MgAu₂F₈ in #12, -3% (001) biaxial strain by r2SCAN+D3(BJ) → a 8.598 Å, cell length b 6.255 Å, length of lattice vector c 5.478 Å, calculated density 6.601 g cm⁻³, mean NN distance 1.923 Å, minimum first-shell distance around Au 1.907 Å
BeZnTe2 in P-4m2, +1.5% uniaxial strain along [001] by PET-OMAD-S (machine-learned potential) → strain-induced change in total energy 1.000 meV per atom, σ (uniaxial, tension positive) 0.856 GPa
Sc₄NS₃ in #65 by HSE06 → minimum optical phonon frequency ω_min at the Γ point (imaginary modes negative) 156.9 1/cm
ZrSnTe₄ in #82 by r2SCAN → E_f -0.4 eV/atom
Al5P2AsBi2 in C2 by optB86b-vdW (remark: doubtful: it includes the strain energy of another functional's geometry) → E_f -0.3 eV/atom
Au₂HgGeTe₄ in #121, constrained to the Au₂HgSiTe₄ lattice by MVS (remark: doubtful: the gap is so narrow that the bands may be crossed or inverted) → computed minimum direct energy gap 0.126 eV
SnCSi in #44 by HSE12s → DOS within ~0.2 eV of EF 0.151 states/eV per atom
Ni5AuSn6 in R-3, -2.25% biaxial strain in the (0001) plane by r2SCAN+SOC → DOS within ~0.4 eV of EF 0.452 states/eV per atom
LaRhGa₃ in #107 by HSE06 → minimum optical phonon frequency ω_min at the Γ point (imaginary modes negative) 72.56 1/cm
ScCuAl₂ in #123 by PBEsol → minimum optical phonon frequency ω_min at the Γ point (imaginary modes negative) 122.0 1/cm
Cs₃AgBr₂ in #139 by MACE-MPA-0 (machine-learned potential) → volume per atom 53 Å3/atom
Ag3PS4 in Pmn21 by HISS → volume per atom 22 Å3/atom; vs experimental value: volume = 21.32 Å³/atom (diffraction)
Be₂Zn₃CdSe₃STe₂ in #1 by r2SCAN+SOC → E_f -0.7 eV/atom
Ti2AuZn in I4/mmm by LDA (remark: doubtful: it includes the strain energy of another functional's geometry) → E_f -0.4 eV/atom
CsBiSTe in #160 by GAM → E_f -0.6 eV/atom
YPt₂Cu₃ in #44 by r2SCAN+SOC → computed bandgap energy 0.0 eV